Simulation summary

At the HSE06 level, RbBrF [I4/mmm, No. 139] shows a calculated band gap of 3.66 eV. According to HSE06, the zinc vanadium oxide ZnV$_2$O$_6$ [Amm2, No. 38] ((001) biaxial strain, ε = +1%) has a calculated smallest direct gap of 3.379 eV. In experiments on unstrained ZnV2O6 (C2/m), the smallest direct gap is 2.6 eV (powder, diffuse reflectance). At the PBEsol level, ordered Sr$_{0.25}$Ca$_{0.75}$S [P4/mmm, No. 123] shows a bulk modulus of 59 GPa. At the r2SCAN+rVV10 level, the niobium lead carbide Nb$_2$PbC [P6$_3$/mmc, No. 194] shows a volume of 16.4 Å³/atom.